{"formula": "CoNi", "sg": "Pm-3m", "xc": "revTPSS", "density of states N(E) averaged over approximately EF ± 0.2 eV [states/eV per atom]": 1.531, "mean Fermi speed [10⁵ m/s]": 2.305, "DOS spin polarization near EF [%]": -82.66, "largest single-site spin moment (m_max) [μ_B]": 1.721, "experiment": "CoNi (Fm-3m): ordered moment = 1.8 μB (for Co, neutron diffraction)"}
{"formula": "monoclinic TiTaWSi6", "sg": "#3", "case": "+3% uniaxial strain along [001]", "xc": "r2SCAN", "density of states N(E) averaged over approximately EF ± 0.2 eV [states/eV per atom]": 0.324, "E_strain [meV per atom]": 13.19, "uniaxial stress (tension positive) [GPa]": 9.907}
{"formula": "Cu2PbSiO4", "sg": "Pmmm", "xc": "PBE+D3", "density of states N(E) averaged over approximately EF ± 0.2 eV [states/eV per atom]": 0.214}
{"formula": "monoclinic AuIn2", "sg": "#12", "case": "on the lattice of CuIn2", "xc": "PBEsol", "density of states N(E) averaged over approximately EF ± 0.2 eV [states/eV per atom]": 0.293, "mean Fermi speed [10⁵ m/s]": 11.35}
{"formula": "cubic Mo2Ir", "sg": "#225", "xc": "PBE", "density of states N(E) averaged over approximately EF ± 0.2 eV [states/eV per atom]": 0.964, "mean Fermi speed [10⁵ m/s]": 3.808}
{"formula": "Ba2CoWO6", "sg": "Fm-3m", "case": "-0.75% biaxial strain in the (001) plane", "xc": "r2SCAN+rVV10", "remark": "doubtful: the cells may be in different spin or electronic states, so their differences needn't come from the stated change", "density of states N(E) averaged over approximately EF ± 0.2 eV [states/eV per atom]": 0.468}
{"formula": "rock-salt HfN", "sg": "Fm-3m", "xc": "RPBE", "density of states N(E) averaged over approximately EF ± 0.2 eV [states/eV per atom]": 0.320}
{"formula": "monoclinic Ir2PtRuSi4", "sg": "#6", "xc": "r2SCAN", "density of states N(E) averaged over approximately EF ± 0.2 eV [states/eV per atom]": 0.226}
{"formula": "Ge-IV", "xc": "r2SCAN", "density of states N(E) averaged over approximately EF ± 0.2 eV [states/eV per atom]": 0.111, "total energy with respect to the P63/mmc structure [meV per atom]": 154.7}
{"formula": "orthorhombic ordered Ge0.5Sn0.5S0.5Se0.5", "sg": "#38", "case": "at 6 GPa", "xc": "r2SCAN", "density of states N(E) averaged over approximately EF ± 0.2 eV [states/eV per atom]": 0.008}
{"formula": "monoclinic ordered Ge0.5Si1.5C3", "sg": "#8", "case": "+2% biaxial strain in the (001) plane", "xc": "GFN1-xTB (tight binding)", "remark": "doubtful: it relaxed to a cell whose proportions differ from the given one's by over 8%", "density of states N(E) averaged over approximately EF ± 0.2 eV [states/eV per atom]": 0.327, "E_strain [meV per atom]": 5.668, "average in-plane stress (tensile positive) [GPa]": 4.523}
{"formula": "fcc Ti", "xc": "LDA", "density of states N(E) averaged over approximately EF ± 0.2 eV [states/eV per atom]": 1.590, "mean Fermi speed [10⁵ m/s]": 3.756, "shear modulus (VRH average) [GPa]": 32.07, "Young's modulus (Voigt–Reuss–Hill average) [GPa]": 88.58, "elastic stiffness coefficient c11 [GPa]": 139.3, "elastic stiffness coefficient c12 [GPa]": 116.2, "experiment": "Ti (P63/mmc): shear modulus = 43.8 GPa (293 K, isotropic aggregate); Ti (hcp, P63/mmc): Young's modulus = 116 GPa"}
{"formula": "monoclinic Ta2Ti2CN3", "sg": "#8", "xc": "PBEsol", "density of states N(E) averaged over approximately EF ± 0.2 eV [states/eV per atom]": 0.488}
{"formula": "cubic CuAl3", "sg": "#221", "xc": "r2SCAN+D4", "density of states N(E) averaged over approximately EF ± 0.2 eV [states/eV per atom]": 0.342, "mean Fermi speed [10⁵ m/s]": 12.48, "total energy with respect to the C2/m structure [meV per atom]": 17.93}
{"formula": "orthorhombic Au3Ag3Sn2", "sg": "#25", "case": "-1.6% uniaxial strain along [010]", "xc": "PBEsol", "remark": "doubtful", "density of states N(E) averaged over approximately EF ± 0.2 eV [states/eV per atom]": 0.318}
{"formula": "tetragonal Ca2AuGaO4", "sg": "#123", "xc": "RPBE", "density of states N(E) averaged over approximately EF ± 0.2 eV [states/eV per atom]": 0.143}
{"formula": "B1 HfC", "xc": "PBEsol", "density of states N(E) averaged over approximately EF ± 0.2 eV [states/eV per atom]": 0.146}
{"formula": "tetragonal KCo2Se2", "sg": "#139", "case": "at 1.5 GPa", "xc": "PBE", "density of states N(E) averaged over approximately EF ± 0.2 eV [states/eV per atom]": 0.781, "DOS spin polarization near EF [%]": 33.88, "largest single-site spin moment (m_max) [μ_B]": 0.889, "experiment": "KCo2Se2 (I4/mmm) at ambient pressure: ordered moment = 0.6 μB (for Co, powder neutron diffraction)"}
{"formula": "hexagonal BaVSe3", "sg": "#194", "case": "spins alternating (0001) planes", "xc": "optB88-vdW", "density of states N(E) averaged over approximately EF ± 0.2 eV [states/eV per atom]": 0.954, "largest single-site spin moment (m_max) [μ_B]": 0.773}
{"formula": "Co2HfSi2", "sg": "I4/mmm", "case": "+0.8% uniaxial strain along [001]", "xc": "r2SCAN", "density of states N(E) averaged over approximately EF ± 0.2 eV [states/eV per atom]": 0.408}
{"formula": "hexagonal Ti3Co3Ge2Si", "sg": "#174", "case": "+0.75% biaxial strain in the (10-10) plane", "xc": "WC", "density of states N(E) averaged over approximately EF ± 0.2 eV [states/eV per atom]": 0.768}
{"formula": "Sn2Cd2Se3Te", "sg": "Pmmm", "case": "+2.25% biaxial strain in the (001) plane, other dimensions held", "xc": "PBE", "density of states N(E) averaged over approximately EF ± 0.2 eV [states/eV per atom]": 0.194, "average in-plane stress (tensile positive) [GPa]": 2.324}
{"formula": "tetragonal Cu2TlS2", "sg": "#139", "xc": "PBEsol", "density of states N(E) averaged over approximately EF ± 0.2 eV [states/eV per atom]": 0.538, "Drude plasma energy ħω_p averaged over directions [eV]": 3.104, "free-carrier plasma energy in the ab plane [eV]": 3.494, "c-axis Drude plasma frequency [eV]": 2.121, "directionally averaged resistivity–mean free path product [10⁻¹⁶ Ω m²]": 19.85, "in-plane ρλ product [10⁻¹⁶ Ω m²]": 15.49}
{"formula": "trigonal InB3N3P", "sg": "#156", "xc": "PBE+D3(BJ)", "density of states N(E) averaged over approximately EF ± 0.2 eV [states/eV per atom]": 0.405}
{"formula": "hexagonal CrN", "sg": "#187", "case": "+1.2% biaxial strain in the (11-20) plane", "xc": "PBE", "density of states N(E) averaged over approximately EF ± 0.2 eV [states/eV per atom]": 0.716, "mean Fermi speed [10⁵ m/s]": 3.262, "E_strain [meV per atom]": 5.683, "average in-plane stress (tensile positive) [GPa]": 10.07}
{"formula": "tetragonal CeCdCuO4", "sg": "#107", "case": "+1% uniaxial strain along [110]", "xc": "PBEsol", "density of states N(E) averaged over approximately EF ± 0.2 eV [states/eV per atom]": 0.164, "E_strain [meV per atom]": 0.889, "uniaxial stress (tension positive) [GPa]": 2.533}
{"formula": "TiVO4", "sg": "Cmmm", "xc": "PBEsol", "density of states N(E) averaged over approximately EF ± 0.2 eV [states/eV per atom]": 0.464, "DOS spin polarization near EF [%]": 97.30, "largest single-site spin moment (m_max) [μ_B]": 0.916}
{"formula": "orthorhombic ordered Co2Hf0.5Ti0.5Si2", "sg": "#65", "xc": "RPBE", "density of states N(E) averaged over approximately EF ± 0.2 eV [states/eV per atom]": 0.570}
{"formula": "hexagonal MgBi", "sg": "#187", "xc": "PBE", "density of states N(E) averaged over approximately EF ± 0.2 eV [states/eV per atom]": 0.522, "mean Fermi speed [10⁵ m/s]": 10.17}
{"formula": "monoclinic ordered Al0.5In0.5Cu", "sg": "#10", "xc": "PBE", "density of states N(E) averaged over approximately EF ± 0.2 eV [states/eV per atom]": 0.342, "mean Fermi speed [10⁵ m/s]": 10.21, "shear modulus (VRH average) [GPa]": 18.76, "Young's modulus (Voigt–Reuss–Hill average) [GPa]": 52.12, "ν_VRH": 0.389, "vL (polycrystal) [km s⁻¹]": 3.899}
{"formula": "MoPt2-type VNi2", "case": "+1.5% biaxial strain in the (010) plane", "xc": "WC", "density of states N(E) averaged over approximately EF ± 0.2 eV [states/eV per atom]": 0.868, "mean Fermi speed [10⁵ m/s]": 3.332}
{"formula": "monoclinic Hf5C3Ta2", "sg": "#12", "case": "at 3 GPa", "xc": "LDA", "density of states N(E) averaged over approximately EF ± 0.2 eV [states/eV per atom]": 0.655}